Calculated properties

Q: What does HSE06 give for RhPd [R-3m]?
A: The DOS within ~0.2 eV of E_F is 0.976 states/eV per atom and the mean Fermi velocity ⟨v_F⟩ is 5.439 10⁵ m/s.

Q: What does MS-B86bl give for ordered Hf1.5Zr0.5GaC [P3m1] (remark: doubtful: it includes the strain energy of another functional's geometry)?
A: The E_form is -0.81 eV/atom.

Task: estimate the PBEsol result for YCu4Zn2 [I4/mmm] (remark: without LO-TO splitting).
Answer: highest phonon wavenumber at q = 0 (without LO–TO splitting) 278 cm^-1

Task: estimate the LDA result for MnHfF6 [R-3] (remark: doubtful: it includes the strain energy of another functional's geometry).
Answer: E_form -3.36 eV/atom

Q: What does r²SCAN+D3(BJ) give for AgZn2AlSe4 [I-42m]?
A: The E_form is -0.76 eV/atom.

Q: What does PET-OMat-S (machine-learned potential) give for MnAl5 [P-62m]?
A: The V/N is 14.4 Å³ per atom.

Task: estimate the HSE06 result for LaNi2Si2 [I4/mmm].
Answer: V/N 16.2 Å³ per atom

Task: estimate the optPBE-vdW result for LuH2Br [R-3m].
Answer: min. optical phonon freq. at Γ (imag. as negative) 43.69 cm^-1

Q: What does PBEsol give for TiWCoCu [Pmmm]?
A: The E_form is 0.02 eV/atom.

Q: What does HSE06 give for In2Ga2AlAs5 [I-4m2] (remark: without LO-TO splitting)?
A: The highest phonon wavenumber at q = 0 (without LO–TO splitting) is 370 cm^-1.

Task: estimate the optB86b-vdW result for BaMgAu2Sn [I-4m2].
Answer: DOS within ~0.2 eV of E_F 0.551 states/eV per atom

Q: What does AM05 give for MgCd4Te2Se3 [P1] (remark: doubtful: it includes the strain energy of another functional's geometry)?
A: The E_form is -0.61 eV/atom.

Q: What does r²SCAN+D3(BJ) give for selenium dioxide (SeO2) [C2/c] (remark: doubtful: it relaxed to a cell whose proportions differ from the given one's by over 8%)?
A: The V/N is 14.7 Å³ per atom.
As measured, SeO2 (P42/mbc) has a volume of 14.75 Å³/atom (286 K, diffraction).

Task: estimate the Hartree-Fock result for ThTeF2 [Pmmn] (-2.4% strain along the [001] axis, no transverse cell relaxation).
Answer: computed lowest direct bandgap 7.709 eV

Q: What does TM give for KRbPdO2 [C2/m]?
A: The mixing energy relative to Rb2PdO2 and K2PdO2 in the Immm structure is 6.333 meV per atom.

Task: estimate the HSE03 result for YB [R-3m].
Answer: min. optical phonon freq. at Γ (imag. as negative) 136.9 cm^-1

Q: What does HSE06 give for CdHfF6 [Fm-3m]?
A: The mass density is 4.451 g/cm3, the nearest-neighbor distance averaged over all atoms is 2.021 angstrom, the unit cell dimension a is 8.454 angstrom and the average distance from the Cd site to its 6 nearest neighbors is 2.238 angstrom.

Task: estimate the LDA result for GaPSSe3 [P1] (remark: doubtful: it includes the strain energy of another functional's geometry).
Answer: E_form -0.29 eV/atom

Task: estimate the r2SCAN result for ZnHfSb [P4/nmm].
Answer: unit cell dimension a 4.306 angstrom, length of lattice vector c 6.812 angstrom, mass density 9.614 g/cm3, nearest-neighbor distance averaged over all atoms 2.787 angstrom and average distance between Sb and its 9 nearest neighbours 2.991 angstrom

Task: estimate the PET-OMat-S (machine-learned potential) result for Ag2SiTe3 [Cmc21].
Answer: E_form -0.08 eV/atom

Task: estimate the r2SCAN result for K2Li4BiSb [Pmm2] (remark: without LO-TO splitting).
Answer: highest phonon wavenumber at q = 0 (without LO–TO splitting) 392 cm^-1

Q: What does PBEsol give for Ca3Ru2Au [P4/mmm]?
A: The incompressibility is 47 GPa.

Q: What does PBEsol give for CsPbInCl6 [P312]?
A: The mean electronic dielectric constant ε_∞ is 2.904, the n_∞ (orientational average) is 1.704 and the double refraction (n_e − n_o) is -0.159.

Task: estimate the r2SCAN result for Mg4S3O5 [R3].
Answer: reciprocal of the direction-averaged inverse hole effective mass 1.972 m0, maximum phonon frequency at Γ (simulation cell) 768.5 cm^-1 and mixing energy relative to MgO2 and MgS2 in the Pa-3 structure 45.82 meV per atom